{"formula": "Sr2ZrSnO6", "sg": "P4/m, #83", "case": "+2% biaxial strain in the (001) plane", "xc": "rigid-ion Morse (force field)", "strain energy per atom [meV per atom]": 9.920, "avg. in-plane stress (+ = tension) [GPa]": 5.577}
{"formula": "GeTiO4", "sg": "P2_1, #4", "xc": "LAK", "remark": "doubtful: it includes the strain energy of another functional's geometry", "ΔHf [eV per atom]": -2.49}
{"formula": "MgZnO2", "sg": "Pmn21", "case": "at 5 GPa", "xc": "PBEsol", "remark": "without LO-TO splitting", "top zone-centre optical mode [1/cm]": 575}
{"formula": "ordered CaBr1.5Cl0.5", "sg": "Pm, #6", "xc": "r2SCAN", "cell parameter a [Å]": 6.512, "lattice parameter b [Å]": 4.297, "lattice parameter c [Å]": 6.826, "density [g/cm³]": 3.091, "average nearest-neighbor distance [Å]": 2.829, "β (conventional cell) [deg]": 92.03}
{"formula": "MoAl2", "sg": "Cmmm, #65", "xc": "AM05", "density of states within about 0.2 eV of the Fermi energy [states/eV per atom]": 0.716}
{"formula": "Ba2BiTaO6", "sg": "I4/m, #87", "xc": "PET-OMAD-S (machine-learned potential)", "lowest zone-center optical phonon frequency (negative if imaginary) [1/cm]": -49.20}
{"formula": "NaLaHf2O6", "sg": "I-42m, #121", "case": "+1% biaxial strain in the (110) plane", "xc": "r2SCAN", "theoretical minimum direct band gap [eV]": 4.526}
{"formula": "orthorhombic antimony(III) selenide", "sg": "Pnma, #62", "case": "+1% biaxial strain in the (100) plane", "xc": "r2SCAN+D3(BJ)", "electron effective mass m* [m0]": 0.40, "experimental value": "unstrained Sb2Se3 (Pnma): electron mass 2.2 m_e"}
{"formula": "VMoN2", "sg": "P-3m1", "xc": "SevenNet-l3i5 (machine-learned potential)", "cell volume per atom [Å^3/atom]": 9.5}
{"formula": "cubic germanium(II) telluride", "sg": "Fm-3m, #225", "xc": "PBE+SOC", "cell volume per atom [Å^3/atom]": 27.3, "experimental value": "volume 27.16 Å³/atom (diffraction)"}
{"formula": "cubic Laves phase Au2Pb", "case": "+1.6% biaxial strain in the (001) plane", "xc": "LDA", "remark": "doubtful: the k-mesh, or the interpolation on it, may be too coarse; without LO-TO splitting", "top zone-centre optical mode [1/cm]": 194}
{"formula": "trigonal tellurium", "xc": "PBE+D3(BJ)", "cell volume per atom [Å^3/atom]": 32.8, "experimental value": "volume 33.77 Å³/atom (diffraction)"}
{"formula": "Ba2ZnMoO6", "sg": "Fm-3m", "case": "at 12 GPa", "xc": "PBE", "remark": "without LO-TO splitting", "top zone-centre optical mode [1/cm]": 807, "experimental value": "Ba2ZnMoO6 (Fm-3m) at ambient pressure: highest zone-centre phonon 785 cm⁻¹ (powder, Raman)"}
{"formula": "MgSnV2O8", "sg": "Amm2, #38", "xc": "HSE03", "theoretical energy gap [eV]": 1.92}
{"formula": "V10BSi6", "sg": "P-31m, #162", "xc": "PBE", "largest on-site spin moment [μB]": 0.000}
{"formula": "VGeO4", "sg": "Cmmm, #65", "xc": "PET-OMat-S (machine-learned potential)", "cell volume per atom [Å^3/atom]": 10.0}
{"formula": "MnFeCoNi9", "sg": "Amm2, #38", "xc": "WC", "remark": "doubtful: it includes the strain energy of another functional's geometry", "ΔHf [eV per atom]": -0.06}
{"formula": "WGeSi", "sg": "Amm2", "xc": "r2SCAN", "cell volume per atom [Å^3/atom]": 14.2}
{"formula": "ScAsO4 (scandium orthoarsenate)", "sg": "I-4, #82", "xc": "PBE", "remark": "without LO-TO splitting", "top zone-centre optical mode [1/cm]": 926}
{"formula": "ZrTiC2", "sg": "P4/mmm", "xc": "PBE", "ΔHf [eV per atom]": -0.83}
{"formula": "Ti2Sn3O10", "sg": "Cmmm", "xc": "PBE", "K0 [GPa]": 187}
{"formula": "Sb2OTe2", "case": "sheet, +0.75% biaxial strain in its plane", "xc": "PBE", "average nearest-neighbor distance [Å]": 2.499, "vertical distance between the top and bottom atoms [Å]": 4.089, "distance from tellurium to the closest atom in its first coordination shell [Å]": 2.787, "longest Te bond length in the first coordination shell [Å]": 3.084}
{"formula": "cubic perovskite barium titanium oxide", "xc": "PBEsol", "theoretical energy gap [eV]": 1.79, "experimental value": "band gap 3.41 eV (thermal gap from high-temperature equilibrium conductivity (above 600 C), conductivity minimum vs PO2)"}
{"formula": "ordered Zr0.5Ti0.5N", "sg": "P-6m2, #187", "case": "-0.75% biaxial strain in the (0001) plane", "xc": "r2SCAN", "remark": "without LO-TO splitting", "top zone-centre optical mode [1/cm]": 666}